PET-OMat-S+D3(BJ) (machine-learned potential) gives Ru4Ge3Si (R3) (+1% biaxial strain in the (0001) plane) a mean atomic volume of 14.0 Å3/atom. DFT-PBE predicts that NbTaCo2 (P4/mmm) has a mean atomic volume of 14.6 Å3/atom. MACE-MPA-0+D3(BJ) (machine-learned potential) predicts that GeSi3O8 (C2) (-1% biaxial strain in the (001) plane) has a mean atomic volume of 14.0 Å3/atom. DFT-PBEsol predicts that NiAgAsCl (R3m) has a mean atomic volume of 17.3 Å3/atom. DFT (LDA) predicts that diamond cubic Si has a mean atomic volume of 19.6 Å3/atom. Measurements on it find a volume of 20.02 Å³/atom (298 K, diffraction). DFT-PBEsol gives Co3Ir3MoTa (Amm2) ((010)-plane biaxial strain: -0.75%) a mean atomic volume of 13.0 Å3/atom. PET-OMat-S (machine-learned potential) gives tetrataenite (NiFe) a mean atomic volume of 11.2 Å3/atom. When it is measured, the volume is 11.49 Å³/atom (diffraction). PET-OMat-S (machine-learned potential) gives anhydrite (CaSO4) (Cmcm) ((001)-plane biaxial strain: -1.6%) a mean atomic volume of 12.9 Å3/atom. Experimentally, unstrained CaSO4 (Cmcm) has a volume of 12.72 Å³/atom (diffraction). DFT-PBE gives Ga16Co6RuTa6 (Fm-3m) a mean atomic volume of 14.4 Å3/atom. DFT-PBEsol gives TlCsP2S6 (Imm2) a mean atomic volume of 26.8 Å3/atom. DFT (r2SCAN) gives h-Al2Ti a mean atomic volume of 15.7 Å3/atom. As measured, Al2Ti (Cmmm) has a volume of 16.09 Å³/atom (diffraction). DFT-PBEsol gives Ti2HfSr3O9 (P4/mmm) ((100)-plane biaxial strain: -1%) a mean atomic volume of 12.3 Å3/atom.